DFT results

Compound & Space group & Method & Result & experimental value \\
\hline
tetragonal NiPdSi₂Sr & I-4m2 & r²SCAN & plasma frequency 5.33 eV; root mean square (RMS) electron velocity on the Fermi surface 5.81 ×10⁵ m/s; ρ_0 × λ 10.5 ×10⁻¹⁶ Ω m²; ω_p,min 5.29 eV; largest principal plasma frequency 5.34 eV; figure of merit ρλ along the optimal transport axis 9.74 ×10⁻¹⁶ Ω m² & - \\
rhombohedral lanthanum oxide & R-3c & r²SCAN & dE_g/dP 5.2 meV/GPa; calculated V(dE_g/dV) -0.49 eV; calculated derivative of the smallest direct gap with respect to ln V -1.15 eV; bulk modulus 95.9 GPa & La2O3 (P-3m1): bulk modulus 102 GPa (powder, high-pressure X-ray diffraction) \\
orthorhombic FeNi₂O₁₂P₃Sr & Imma & r2SCAN+U & shear modulus G 65.2 GPa; elastic modulus 166 GPa; Poisson's ratio ν 0.27; D_calc 4.06 g/cm^3; bulk modulus 121 GPa; universal elastic anisotropy (A_U) 0.13 & - \\
cubic CrFeGaMn & F-43m & r²SCAN & Bader volume averaged over Cr sites 11.8 Å^3; Bader volume averaged over Mn sites 12.0 Å^3; Bader volume averaged over Fe sites 13.3 Å^3; Bader volume averaged over Ga sites 14.2 Å^3 & - \\
monoclinic AcCsMnS₄ & P2₁/m & r2SCAN+rVV10 & energy separation to the next valence band of the same spin 0.08 eV & - \\
orthorhombic Al₆FeIr₅ & Cmmm & r²SCAN & nearest-neighbour Fe–Al distance 2.51 angstrom; nearest-neighbour Ir–Al distance 2.54 angstrom & - \\
monoclinic As₆Ce₂Sr₃U & C2/m & r2SCAN+rVV10 & n(Ce 5d) per atom summed over filled states 2.1; n(Ce 4f) per atom summed over filled states 1.0; DOS-weighted average of E − E_F over occupied Ce 4f states -0.49 eV; n(U 6d) per atom summed over filled states 2.7; n(U 5f) per atom summed over filled states 2.8; DOS-weighted average of E − E_F over occupied U 5f states -0.91 eV & - \\
triclinic C₁₆H₁₄Cu₂I₂S₂ & P-1 & r2SCAN+rVV10 & electron effective mass m_e* at 4° from a 7.8 m0; effective electron mass at 10° to the [111] direction 48 m0 & - \\